BaSrZr2O6 [Amm2] by HSE06@PBE -> calculated band gap 5.14 eV
tetragonal TlTe (thallium monotelluride) [#140] by r²SCAN -> lattice constant a 13.20 Å, lattice constant c 6.179 Å, density 8.191 g/cm³, mean distance to the nearest neighbour 3.273 Å [measured: a = 12.94, c = 6.158 Å (tetragonal), density = 8.42 g/cm³ (tetragonal)]
rhombohedral As8S9 [#166] by PBE+D3(BJ) -> volume 20.0 Å³ per atom [measured: As8S9 (P2/c): volume = 25.21 Å³/atom (diffraction)]
dhcp aluminum, (0001) biaxial strain, ε = +1% by r²SCAN -> volume 16.1 Å³ per atom [measured: unstrained Al (Fm-3m): volume = 16.60 Å³/atom (diffraction)]
rutile stannic oxide, under biaxial strain of +2% in the (001) plane, other dimensions fixed by GGA-PBE -> calculated band gap 0.34 eV [measured: SnO2 (P42/mnm): band gap = 3.5 eV (n-type electrode)]
SrPbHfTiO6 [Pm], at 6 GPa by optB88-vdW -> hole mass (harmonic mean over directions) 1.591 m_e
Hf3CN2 [P-3m1] by MACE-MPA-0 (machine-learned potential) (remark: without LO-TO splitting) -> highest zone-center phonon frequency 510 cm⁻¹
monoclinic Al2Ga2N3Sb [#6] by GGA-PBE -> density of states within about 0.2 eV of the Fermi level 0.235 states/eV per atom
Ruddlesden-Popper Ba2SnO4 [I4/mmm], -3% biaxial strain in the (110) plane by DFT-LDA -> calculated smallest direct gap 3.316 eV
tetragonal strontium titanium chromium oxide (Sr2TiCrO6) [#123] by r²SCAN -> net magnetic moment 0.20 μB per atom
trigonal PtS2 (platinum(IV) sulfide) [#164], -0.5% [11-20] uniaxial strain by PBE+D3(BJ) -> energy relative to the unstrained cell 0.225 meV/atom, uniaxial stress, positive in tension -0.862 GPa
orthorhombic NbOSe [#65] by AM05 -> volume 16.4 Å³ per atom